{"formula": "Ti3MoSi4", "sg": "Pmmm", "xc": "DFT (PBEsol)", "DOS near EF (about ±0.2 eV) [states/eV per atom]": 0.606}
{"formula": "TiNiCu2Al8", "sg": "P422", "xc": "RPBE", "remark": "doubtful: it includes the strain energy of another functional's geometry", "heat of formation [eV/atom]": -0.12}
{"formula": "V3As2Se3", "sg": "P-62m", "case": "+4.5% shear strain between [0001] and [1-100]", "xc": "DFT (PBEsol)", "remark": "not the ground state", "mean nearest-neighbour (NN) spacing [Å]": 2.472, "minimum distance from V to its nearest neighbors [Å]": 2.419, "longest V–X distance (X = first-shell neighbor) [Å]": 2.740}
{"formula": "ZrSi2Ge3", "sg": "I-4m2", "xc": "MACE-MPA-0 (machine-learned potential)", "elastic constant C11 [GPa]": 79.56, "elastic constant C12 [GPa]": 31.27, "elastic constant C13 [GPa]": 56.23, "elastic constant C33 [GPa]": 113.4, "elastic constant C44 [GPa]": -7.98}
{"formula": "hexagonal InPS2", "sg": "P-6m2", "xc": "rVV10", "DOS near EF (about ±0.2 eV) [states/eV per atom]": 0.383, "⟨vF⟩ [10⁵ m/s]": 4.977}
{"formula": "monoclinic Zr4RuPt3Si4", "sg": "Pm", "case": "[010] axis strained uniaxially by +2%", "xc": "DFT (PBE)", "unit-cell edge length a [Å]": 6.596, "b lattice parameter [Å]": 4.012, "cell parameter along the c axis [Å]": 7.516, "ρ [g/cc]": 9.714, "mean nearest-neighbour (NN) spacing [Å]": 2.583, "minimum distance from Ru to its nearest neighbors [Å]": 2.439}
{"formula": "BaSrHf2O6", "sg": "P4/mmm", "case": "+3% biaxial strain in the (001) plane, other dimensions held", "xc": "r2SCAN meta-GGA", "remark": "doubtful", "E(ε) − E(0) [meV/atom]": 31.22}
{"formula": "rock-salt SrTe", "sg": "Fm-3m", "case": "+3% biaxial strain in the (001) plane, other dimensions held", "xc": "SCAN", "calculated energy gap [eV]": 2.25, "lab value": "unstrained SrTe (Fm-3m): smallest direct gap 3.6 eV (optical spectroscopy)"}
{"formula": "tetragonal Sr2TiSnO6", "sg": "P4/mmm", "xc": "DFT (PBEsol)", "ρ [g/cc]": 5.766, "mean nearest-neighbour (NN) spacing [Å]": 2.121, "unit-cell edge length a [Å]": 3.986, "cell parameter along the c axis [Å]": 7.936, "mean distance between the titanium site and the 6 closest atoms [Å]": 1.966}
{"formula": "PtO2", "case": "nanosheet, under an in-plane biaxial strain of -0.8%", "xc": "DFT (PBEsol)", "mean nearest-neighbour (NN) spacing [Å]": 2.024, "distance between the outermost atomic planes [Å]": 1.904, "minimum distance from Pt to its nearest neighbors [Å]": 2.024, "longest Pt–X distance (X = first-shell neighbor) [Å]": 2.024}
{"formula": "hexagonal GaI3O9", "sg": "P6_3", "case": "+2.4% (0001) biaxial strain", "xc": "DFT (PBE)", "unit-cell edge length a [Å]": 9.437, "cell parameter along the c axis [Å]": 5.319, "ρ [g/cc]": 4.812, "mean nearest-neighbour (NN) spacing [Å]": 1.850, "minimum distance from Ga to its nearest neighbors [Å]": 2.015, "longest Ga–X distance (X = first-shell neighbor) [Å]": 2.027, "lab value": "unstrained GaI3O9 (P63): a = 9.092, c = 5.286 Å (290 K, diffraction)"}
{"formula": "monoclinic Cu2GaAlO4", "sg": "C2/m", "xc": "DFT (PBEsol)", "ρ [g/cc]": 5.737, "mean nearest-neighbour (NN) spacing [Å]": 1.872, "unit-cell edge length a [Å]": 11.47, "b lattice parameter [Å]": 2.906, "cell parameter along the c axis [Å]": 5.050, "∠(a, c) of the conventional cell [°]": 98.42}